We ran DFT-PBE on a 2D form of InNbS3 (strained +0.75% along both in-plane axes) and found that its calculated band gap is 0.00 eV. We ran DFT-PBEsol on BaMnAu2 (P4/mmm) and found that its formation energy is -0.14 eV/atom. We ran optB86b-vdW on RhRu3 (Pm-3m, no. 221) (under biaxial strain of +3% in the (110) plane) and found that its calculated band gap is 0.00 eV. We ran DFT-PBE on Al2B3N5 (R3m) (+1.5% uniaxial strain along [0001]) and found that its calculated band gap is 2.55 eV. We ran DFT-PBEsol on HNaO6P2 (R32, no. 155) and found that its formation energy is -1.40 eV/atom. When N6Sc5Y (Pmmm, no. 47) is calculated with DFT-PBEsol, the volume is 11.7 Å³/atom. When K2NiF4-type CoLa2O4 is calculated with SevenNet-l3i5 (machine-learned potential), the elastic constant C44 is 29.92 GPa. We ran SevenNet-0+D3(BJ) (machine-learned potential) on orthorhombic Ca2Si (uniaxially strained by -3% along [010], zero transverse strain) and found that its lowest optical phonon at the zone centre (negative if imaginary) is 88.53 cm⁻¹. When BaCaO6Ti2 (P4/mmm, no. 123) (at 4 gigapascals) is calculated with rigid-ion Morse (force field), the volume is 11.8 Å³/atom. We ran DFT-PBE on Cd3S2Se (P-3m1, no. 164) and found that its lowest optical phonon at the zone centre (negative if imaginary) is 38.44 cm⁻¹. We ran DFT-PBEsol on FOV (P2_1/c, no. 14) and found that its density of states within about 0.4 eV of the Fermi level is 0.370 states/eV per atom, its spin polarisation near the Fermi level is 98.82 % and its largest spin moment on one atom is 1.850 μB. We ran DFT-HSE06 on a 2D form of Bi2S3 (at the lattice parameters of Bi2Se3) and found that its calculated smallest direct gap is 1.978 eV. We ran DFT (LDA) on Al2Ga2InN5 (R3m, no. 160) (under biaxial strain of +2% in the (0001) plane) and found that its calculated band gap is 1.46 eV. We ran DFT-PBEsol on As3Ga4Sb (P-43m, no. 215) (at the lattice parameters of In4SbAs3) (remark: doubtful) and found that its longitudinal speed of sound in a polycrystal is 3.447 km/s, its transverse speed of sound in a polycrystal is 2.360 km/s and its elastic Debye temperature is 246.8 K. We ran PBE+D3 on In3GaAs4 (P-43m) (+1.6% uniaxial strain along [111], other dimensions held) and found that its energy relative to the unstrained cell is 1.897 meV/atom and its uniaxial stress, positive in tension is 1.614 GPa. We ran DFT-PBEsol on GeMnRh (P-62m, no. 189) (-1% [1-100] uniaxial strain) and found that its mean transverse strain is 0.405 %. We ran MACE-MPA-0 (machine-learned potential) on AlGaLu2O6 (R3, no. 146) and found that its shear modulus (Hill average) is 79.53 GPa, its Young's modulus (Hill average) is 208.4 GPa, its elastic constant C11 is 316.6 GPa, its elastic constant C12 is 146.8 GPa, its elastic constant C13 is 118.1 GPa and its elastic constant C33 is 260.8 GPa. When FeLi2Te2 (P-4m2, no. 115) (under biaxial strain of -0.5% in the (001) plane) is calculated with SevenNet-l3i5 (machine-learned potential) (remark: not the ground state), the energy relative to the unstrained cell is 0.142 meV/atom and the mean in-plane stress, positive in tension is -0.178 GPa. When Si11Sn (C222, no. 21) (under biaxial strain of +0.8% in the (001) plane) is calculated with SevenNet-0 (machine-learned potential), the volume is 16.5 Å³/atom. When paraelectric LiNbO3 is calculated with WC, the calculated band gap is 2.41 eV. When LiNbO3 (R3c) is measured, the optical gap is 3.8 eV (optical absorption). We ran DFT-PBE on VMoS2Se2 (P-6m2) (+2.4% biaxial strain in the (0001) plane) and found that its density of states within about 0.2 eV of the Fermi level is 0.147 states/eV per atom, its spin polarisation near the Fermi level is -32.76 % and its largest spin moment on one atom is 1.245 μB. We ran DFT-PBEsol on FeLiO4P (Pnma, no. 62) (remark: not the ground state) and found that its lattice constant a is 10.23 Å, its lattice constant b is 5.970 Å, its lattice constant c is 4.684 Å, its density is 3.661 g/cm³ and its mean distance to the nearest neighbour is 1.696 Å. As measured, it has a = 10.33, b = 6.006, c = 4.69 Å (olivine, single crystal, 300 K, Pnma setting, powder XRD, on the paper's own axes) and a density of 3.6 g/cm³ (triphylite). We ran DFT-PBEsol on HfS4Ti (I-4m2, no. 119) (at 5 gigapascals) (remark: doubtful) and found that its density of states within about 0.2 eV of the Fermi level is 0.146 states/eV per atom. We ran PET-OMAD-S (machine-learned potential) on HfMo5N6 (C2/m) and found that its lowest optical phonon at the zone centre (negative if imaginary) is 119.1 cm⁻¹.